Simulation summary

DFT (r2SCAN) gives trigonal SnGe2Si5 (P3m1) (at 4 GPa) an average DOS within approximately ±0.2 eV of the Fermi level of 0.105 states/eV per atom. DFT (PBE) predicts that monoclinic Pd8Ge3Si5 (Cm) (remark: doubtful: it includes the strain energy of another functional's geometry) has an E_form of -0.45 eV/atom. HSEsol gives LaCuNCl (R3m) (at 6 GPa) a theoretical direct gap Eg,dir of 3.383 eV. DFT (r2SCAN) gives B2 PtAl an average DOS within approximately ±0.2 eV of the Fermi level of 0.314 states/eV per atom, an average electron speed at the Fermi level of 9.945 10⁵ m/s and an energy per atom referenced to the P213 structure of 123.3 meV/atom. DFT (PBEsol) predicts that tetragonal NiCu2Zn (P4/mmm) (at 4.5 GPa) has a lattice parameter along the a axis of 3.513 Å, a unit cell dimension c of 3.615 Å, a mass density of 9.349 g/cm^3, an average distance from each atom to its closest neighbor of 2.484 Å, a minimum distance from Zn to its nearest neighbors of 2.484 Å and a d_max from Zn to its first coordination shell of 2.520 Å. In the lab, NiCu2Zn (P4/mmm) at ambient pressure shows a = 3.635, c = 3.635 Å. DFT (PBE) predicts that tetragonal In3PAs2 (I-4m2) has a c44 of 35.93 GPa, a νH of 0.280, a Vickers hardness predicted by an empirical model of 4.117 GPa, a longitudinal sound velocity vl (polycrystalline) of 4.173 km s⁻¹, a polycrystalline shear wave velocity of 2.305 km s⁻¹ and a Debye temperature derived from elastic moduli of 250.9 K. EAM (force field) predicts that orthorhombic WCuAl4 (Cmme) (remark: doubtful: it relaxed to a cell whose proportions differ from the given one's by over 8%; without LO-TO splitting) has a highest Γ-point phonon frequency of 280 cm-1. revPBE predicts that oldhamite (calcium sulphide) (+2% uniaxial strain along [001], other dimensions held) has an E_strained − E_unstrained of 3.002 meV/atom and a σ_uniaxial (tensile > 0) of 1.956 GPa. DFT (PBE) gives trigonal Zn6S3SeTe2 (P3m1) an average volume per atom of 23.8 Å³ per atom. DFT (PBEsol) predicts that a sheet of BiSbTe3 (+0.8% biaxial strain in its plane) (remark: without LO-TO splitting) has a highest Γ-point phonon frequency of 167 cm-1. SevenNet-0 (machine-learned potential) predicts that orthorhombic LaNiHgSi (Cmmm) has a bulk modulus B of 81 GPa. SevenNet-l3i5 (machine-learned potential) predicts that rhombohedral CoNiGe4 (R-3m) has an average volume per atom of 15.0 Å³ per atom. DFT (PBEsol) gives tetragonal Th3Al2 (P4/mbm) (+3% biaxial strain in the (001) plane) a frequency of the lowest Γ-point optical mode (negative values denote imaginary frequencies) of 30.82 cm-1. DFT (PBE) predicts that rhombohedral TiTaCSi (R3m) (at 3 GPa) has a volumetric strain of -1.604 %. DFT (r2SCAN) gives Sb2S2Te (I4/mmm) an average volume per atom of 25.7 Å³ per atom. SevenNet-0 (machine-learned potential) gives C15 MgZn2 (Fd-3m) a Voigt–Reuss–Hill shear modulus of 10.58 GPa, a VRH Young's modulus of 29.84 GPa, a c11 of 65.97 GPa, a c12 of 50.28 GPa, a c44 of 12.92 GPa and a νH of 0.410. When MgZn2 (P63/mmc) is measured, the shear modulus is 32.6 GPa (single crystal, Hill average of measured single-crystal elastic constants) and the Poisson's ratio is 0.27 (single crystal, from measured single-crystal elastic constants). When MgZn2 (hexagonal Laves, P63/mmc) is measured, the Young's modulus is 68.65 GPa (polycrystal). DFT (r2SCAN) predicts that monoclinic MgSc2GeO6 (P2_1/c) has an εs of 20.5. PET-OMAD-S (machine-learned potential) predicts that tetragonal NbTe4 (niobium tetratelluride) (P4/mcc) has an average volume per atom of 28.7 Å³ per atom. In experiments on NbTe4 (P4/mcc), the volume is 27.67 Å³/atom (diffraction). MACE-MPA-0 (machine-learned potential) gives orthorhombic Fe7Pt8Ni (Cmmm) a Voigt–Reuss–Hill shear modulus of 84.87 GPa, a VRH Young's modulus of 223.7 GPa, a νH of 0.318, a longitudinal sound velocity vl (polycrystalline) of 4.618 km s⁻¹, a polycrystalline shear wave velocity of 2.387 km s⁻¹ and a Debye temperature derived from elastic moduli of 330.1 K. PET-MAD-S 1.6 (machine-learned potential) predicts that monoclinic Ta5NbN6 (Cm) has an average volume per atom of 11.5 Å³ per atom. PBE0@PBE gives chalcopyrite lithium indium ditelluride (I-42d) a theoretical band gap of 2.88 eV. In experiments on it, the band gap is 1.46 eV (chalcopyrite). DFT-LDA gives orthorhombic Pt2NiAg2Cu7 (Pmm2) an average DOS within approximately ±0.4 eV of the Fermi level of 0.461 states/eV per atom. rev-vdW-DF2 gives Al2PSb (P-4m2) (remark: without LO-TO splitting) a highest Γ-point phonon frequency of 373 cm-1. GFN1-xTB (tight binding) gives w-BN (P63mc) (+1% biaxial strain in the (10-10) plane) an average volume per atom of 6.0 Å³ per atom. As measured, unstrained BN (F-43m) has a volume of 5.91 Å³/atom (diffraction). DFT (r2SCAN) gives Ba2CaIrO6 (Fm-3m) (+2.4% uniaxial strain along [001]) (remark: not the ground state; doubtful) an average DOS within approximately ±0.2 eV of the Fermi level of 0.927 states/eV per atom. RPBE predicts that tetragonal Ba2TiPbO6 (P4/mmm) (remark: doubtful) has an average DOS within approximately ±0.2 eV of the Fermi level of 0.042 states/eV per atom. DFT (PBEsol) predicts that monoclinic PtNi3GeSi3 (Pm) has an average DOS within approximately ±0.2 eV of the Fermi level of 0.314 states/eV per atom. DFT (PBEsol) predicts that matlockite (PbFCl) (-3% uniaxial strain along [001]) has an εs of 38.8. DFT (r2SCAN) gives orthorhombic YTaO4 (yttrium orthotantalate) (Pmn2_1) an average volume per atom of 21.9 Å³ per atom. Measurements on YTaO4 (P2/c) find a volume of 12.21 Å³/atom (diffraction). DFT-LDA gives tetragonal LaGeAs (I-4m2) an average volume per atom of 23.0 Å³ per atom. DFT (PBEsol) predicts that Sn4SSe2Te (Pm) has a directional harmonic mean hole mass ⟨1/mh*⟩⁻¹ of 0.418 m_0. DFT (r2SCAN) gives cubic GaTe (gallium(II) telluride) (Pm-3m) an average volume per atom of 25.0 Å³ per atom. Experiment gives GaTe (C2/m) a volume of 29.94 Å³/atom (diffraction).